[GGA-PBE] ordered Zr0.5Ti0.5Ge0.5Si1.5 (space group C2), -1% biaxial strain in the (001) plane: DOS near EF (about ±0.2 eV) = 0.359 states/eV per atom, strain energy = 2.907 meV/atom, average in-plane stress (tensile positive) = -2.989 GPa
[r²SCAN] Co7W (space group P4/mmm): magnetization M = 1.08 μB per atom
[GGA-PBE] rock-salt HfN: DOS near EF (about ±0.2 eV) = 0.310 states/eV per atom, avg. Fermi velocity vF = 10.70 10⁵ m/s, G_Hill = 158.9 GPa, VRH-averaged elastic modulus E = 399.0 GPa, elastic constant C11 = 592.9 GPa, elastic constant C12 = 111.1 GPa; vs observed: shear modulus = 141 GPa (isotropic average), Young's modulus = 530 GPa (fcc), C11 = 679 GPa (295 K, neutron scattering), C12 = 119 GPa (rock salt)
[LDA] Sb2POBr (space group P4/nmm): ΔEf = -0.73 eV atom⁻¹
[GGA-PBEsol] GeHf2C2Sn (space group Imm2): mean atomic volume = 18.8 Å3/atom
[revTPSS] ordered SnS1.75Se0.25 (space group R3m), +2% uniaxial strain along [0001] (remark: doubtful): hole conductivity effective mass (directional harmonic mean) = 0.928 mₑ
[GGA-PBE] GaTlSeTe (space group C2): mean atomic volume = 31.3 Å3/atom
[SevenNet-0 (machine-learned potential)] Ta2MgO6 (space group P42/mnm), at 16 GPa: mean atomic volume = 10.8 Å3/atom; vs observed: Ta2MgO6 (P42/mnm) at ambient pressure: volume = 11.38 Å³/atom (diffraction)
[r²SCAN] Sr8K2Si3S5 (space group Fmm2), at 1 GPa: mean atomic volume = 29.0 Å3/atom
[PET-MAD-S 1.6+D3(BJ) (machine-learned potential)] ordered W0.75Mo0.25SeTe (space group Pmm2): B0 = 36 GPa
[rev-vdW-DF2] GeSe (space group Cmcm): ΔEf = -0.22 eV atom⁻¹; vs observed: GeSe (Pnma): formation enthalpy = -50.3 kJ/mol, or -0.26066 eV/atom (298.15 K)
[LDA] Hf2SnZrSi2O12 (space group C2), -2% uniaxial strain along [010]: cell parameter a = 11.33 Å, lattice constant b = 12.38 Å, c lattice constant = 5.972 Å, density = 3.786 g/cm^3, average nearest-neighbor distance ⟨dNN⟩ = 1.752 Å, d_min(Sn–first shell) = 1.915 Å
[revPBE+D3(BJ)] InS (space group C2/m), +1% biaxial strain in the (001) plane (remark: without LO-TO splitting): highest phonon wavenumber at q = 0 (without LO–TO splitting) = 293 1/cm; vs observed: unstrained InS (Pnnm): highest zone-centre phonon = 317.6 cm⁻¹ (single crystal, 300 K, Raman scattering)
[GGA-PBE] Ni2Sr3O5 (space group Immm), +1.2% biaxial strain in the (100) plane: cell parameter a = 3.551 Å, lattice constant b = 3.870 Å, c lattice constant = 20.62 Å, density = 5.394 g/cm^3, average nearest-neighbor distance ⟨dNN⟩ = 2.133 Å, d_min(Ni–first shell) = 1.935 Å
[GGA-PBEsol] CoFe2 (space group R32), -2.25% biaxial strain in the (0001) plane: DOS near EF (about ±0.2 eV) = 1.377 states/eV per atom, average in-plane stress (tensile positive) = -17.26 GPa
[LDA] InSn3 (space group Fm-3m): calculated bandgap = 0.00 eV